Computed values

In the lab, GeAs (C2/m) shows a band gap of 0.8 eV (monoclinic layered, single crystal, 77 K, scanning tunnelling spectroscopy). DFT-HSE06 predicts that GeAs (space group C2/m) has a calculated band gap E_g of 0.72 eV.
r2SCAN+rVV10 gives perfluoropentacene (C₂₂F₁₄) a B_0 of 19 GPa.
DFT-r2SCAN predicts that NaNi₄Zn₈ (space group No. 139) has a V/N of 13.7 Å3/atom.
DFT-r2SCAN gives the (101) face of Rb₈KNa₁₅Sb₈Se₃₂ (space group No. 82) a surface energy γ of 0.25 J m-2.